First-principles data

Formula & Space group & Case & Functional & Result & experiment \\
\hline
W₂CaBaO₈ & #82 & -0.5% biaxial strain in the (001) plane & GGA-PBEsol & lattice constant a 5.418 Å; lattice constant c 11.97 Å; density 6.362 g/cm³; mean distance to the nearest neighbour 1.918 Å; shortest distance from W to its first shell of neighbours 1.783 Å; longest distance from W to its first shell of neighbours 1.788 Å & - \\
Co₆MgGe₆ & #191 & +3.6% uniaxial strain along [11-20] & r²SCAN & lattice constant a 5.030 Å; lattice constant c 7.570 Å; density 7.973 g/cm³; mean distance to the nearest neighbour 2.411 Å; shortest distance from Mg to its first shell of neighbours 2.553 Å; longest distance from Mg to its first shell of neighbours 3.224 Å & unstrained Co6MgGe6 (P6/mmm): a = 5.071, c = 7.745 Å (diffraction) \\
zincblende Si₀.₅Ge₀.₅ & - & - & GGA-PBEsol & lattice constant a 5.541 Å; density 3.933 g/cm³; mean distance to the nearest neighbour 2.399 Å & - \\
CuSiO3 & Pmn21 & - & PBE+D3(BJ) & lattice constant a 2.847 Å; lattice constant c 9.566 Å; density 3.804 g/cm³; mean distance to the nearest neighbour 1.667 Å; shortest distance from Cu to its first shell of neighbours 1.804 Å; longest distance from Cu to its first shell of neighbours 1.860 Å & - \\